Simulation summary

* tetragonal Ag6SiSO8 (I41/amd, no. 141), Se_Ag (5-fold site), substitution level 1/12: DFT-r2SCAN calculated largest energy gap near the Fermi level 0.397 eV, calculated highest occupied to lowest unoccupied eigenvalue gap 0.212 eV
* AgCr4AlS8 (F-43m), neutral Ag interstitial, 28-atom cell: DFT-HSE06 (remark: not the ground state; doubtful: the moment doesn't fit the electron count, so bands are partly filled on this k-mesh) calculated largest energy gap near the Fermi level 1.040 eV, calculated highest occupied to lowest unoccupied eigenvalue gap 0.000 eV, total spin magnetic moment of the cell 24.75 μ_B, largest single-site spin moment (m_max) 3.248 μ_B
* chalcopyrite zinc germanium diphosphide (I-42d, no. 122), Cd_Zn, substitution level 1/10: HSEsol calculated largest energy gap near the Fermi level 1.825 eV, calculated highest occupied to lowest unoccupied eigenvalue gap 1.825 eV [observed: undoped ZnGeP2 (I-42d): band gap 2.0 eV (single crystal, absorption edge and electroreflectance)]
* monoclinic ordered In0.6Ga0.4P0.8As0.2 (Cm, no. 8), neutral Cu_i, supercell of 30 atoms: DFT-HSE06 calculated largest energy gap near the Fermi level 1.253 eV, calculated highest occupied to lowest unoccupied eigenvalue gap 0.000 eV
* tetragonal ordered CsMg0.5Cd0.5Bi (P-4m2, no. 115): DFT-HSE06 calculated largest energy gap near the Fermi level 0.398 eV, calculated highest occupied to lowest unoccupied eigenvalue gap 0.398 eV
* SbSe2, S_Se (3-fold site) in a sheet, substitution level 1/48: DFT-PBEsol calculated largest energy gap near the Fermi level 0.994 eV, calculated highest occupied to lowest unoccupied eigenvalue gap 0.994 eV
* monoclinic In5P3S3 (Pm, no. 6), Zn_In (next to 1 P and 3 S), substitution level 1/15: DFT-r2SCAN calculated largest energy gap near the Fermi level 0.555 eV, calculated highest occupied to lowest unoccupied eigenvalue gap 0.524 eV
* tetragonal ordered CsMg0.5Cd0.5P (P-4m2, no. 115), In_Cd, substitution level 1/8: DFT-r2SCAN calculated largest energy gap near the Fermi level 1.157 eV, calculated highest occupied to lowest unoccupied eigenvalue gap 0.000 eV
* trigonal ordered ZnS0.5Se0.375Te0.125 (P3m1, no. 156): DFT-r2SCAN calculated largest energy gap near the Fermi level 0.749 eV, calculated highest occupied to lowest unoccupied eigenvalue gap 0.749 eV
* tetragonal Rb2CuF5 (P4/mmm, no. 123), neutral Cu_i, supercell of 32 atoms: LC-ωPBE (remark: doubtful) calculated largest energy gap near the Fermi level 7.847 eV
* orthorhombic CuSiO3 (copper(II) metasilicate) (Pmma, no. 51), Pd_Cu, substitution level 1/6: HSE03 (remark: not the ground state; doubtful) calculated largest energy gap near the Fermi level 3.439 eV, calculated highest occupied to lowest unoccupied eigenvalue gap 3.439 eV, total spin magnetic moment of the cell 1 μ_B, largest single-site spin moment (m_max) 0.759 μ_B [observed: undoped CuSiO3 (dehydrated dioptase, R-3): band gap 3.52 eV (powder, 300 K, UV-VIS reflectance)]
* monoclinic Gd2Si2O7 (gadolinium disilicate) (P21/c, no. 14): DFT-r2SCAN calculated largest energy gap near the Fermi level 4.918 eV, calculated highest occupied to lowest unoccupied eigenvalue gap 4.918 eV